BaMoSe4 (space group I41/a) by PBEsol (remark: without LO-TO splitting) → highest optical phonon frequency at Γ 353 1/cm
rocksalt MgSe (space group Fm-3m, #225), -1.5% uniaxial strain along [111] by LDA → mean atomic volume 19 Å^3/atom
FeInAl2 (space group I4/mmm, #139) by WC → net spin moment 0.0 Bohr magnetons per atom
ScCd2 (space group P6/mmm, #191) by PET-MAD-S 1.6 (machine-learned potential) → lowest zone-centre optic mode frequency (negative when imaginary) 61.48 1/cm
gamma-Ni2SiO4, -1.6% biaxial strain in the (110) plane by Hartree-Fock → largest on-site spin moment 1.899 Bohr magnetons, strain energy 6.855 meV per atom, mean biaxial stress (tension positive) -7.292 GPa [measured: Ni2SiO4 (Pnma): ordered moment = 2.08 μB (for Ni, the larger of two sites' moments, at 2 K, by neutron diffraction, on a powder)]
Mg2TaN3 (space group C2/m) by optB86b-vdW (remark: doubtful: it includes the strain energy of another functional's geometry) → total energy with respect to the C2/c structure -33.61 meV per atom
Cd3S2Se (space group R3m, #160) by HSE06 → calculated Eg^dir 1.675 eV
RhPt2Zn (space group I-4m2, #119) by PET-OMat-S (machine-learned potential) → E_form -0.2 eV/atom
Ir2PtNiAl2 (space group P4mm, #99), on the lattice of Co2PtNiAl2 by r²SCAN → average DOS within approximately ±0.2 eV of the Fermi level 0.602 states/eV per atom
Si2CN4 (space group Aea2, #41), +1.5% shear strain between [001] and [100] by LDA → strain energy 0.763 meV per atom, τ 1.229 GPa
Mo3Ag (space group Immm, #71) by MACE-MPA-0 (machine-learned potential) → E_form 0.4 eV/atom
MgCu2Zn2O5 (space group R3m, #160) by SevenNet-l3i5 (machine-learned potential) → lowest zone-centre optic mode frequency (negative when imaginary) 41.84 1/cm
CuAlGaO4 (space group Imma, #74) by SOGGA (remark: doubtful: the cell and its end members may not have kept one structure) → CuAl2O4–CuGa2O4 mixing energy (Fd-3m endmembers as reference) 4.672 meV per atom
Mg2Sc2Au3Zn (space group P-4m2, #115) by HSE12s → calculated E_gap 0.0 eV
FeNi2Ag (space group R-3m) by LDA → average DOS within approximately ±0.2 eV of the Fermi level 0.920 states/eV per atom, average Fermi velocity 3.520 10⁵ m/s, spin polarization ratio near the Fermi energy -60.08 %, largest on-site spin moment 2.585 Bohr magnetons
CaMgSc4In6 (space group C2/m, #12) by r²SCAN+D3(BJ)-ATM → mean atomic volume 23 Å^3/atom
NaBaSF (space group P4/nmm, #129) by r²SCAN+D3(BJ)-ATM → orientationally averaged effective hole mass (harmonic average) 1.272 m_e
Ta2CrIr (space group P4/mmm, #123) by HSE06 (remark: without LO-TO splitting) → highest optical phonon frequency at Γ 298 1/cm
CsCl3 (space group R-3m) by HSE06 → mean atomic volume 34 Å^3/atom
CaZrSn2O7 (space group C2, #5) by HSE06 (remark: doubtful) → orientationally averaged effective hole mass (harmonic average) 4.619 m_e
NaGaO2 (space group R-3m, #166), +3% biaxial strain in the (0001) plane, other dimensions held by PET-OMat-S (machine-learned potential) (remark: without LO-TO splitting) → highest optical phonon frequency at Γ 506 1/cm
ScIn2N3 (space group P-3m1, #164) by PET-OMat-S+D3(BJ) (machine-learned potential) → lowest zone-centre optic mode frequency (negative when imaginary) 107.5 1/cm, average lattice thermal conductivity at 300 K 9.614 W/mK, phonon thermal conductivity κph in the plane normal to c at 300 K 9.839 W/mK, κph ∥ c at 300 K 9.164 W/mK, average lattice thermal conductivity of the isotopically pure crystal at 300 K 9.621 W/mK
Nb5Pd (space group Cmmm, #65) by TM → average DOS within approximately ±0.2 eV of the Fermi level 0.872 states/eV per atom
Zn3Al (space group C2/m, #12), +2% biaxial strain in the (010) plane by r²SCAN+D4 (remark: doubtful) → average Fermi velocity 13.67 10⁵ m/s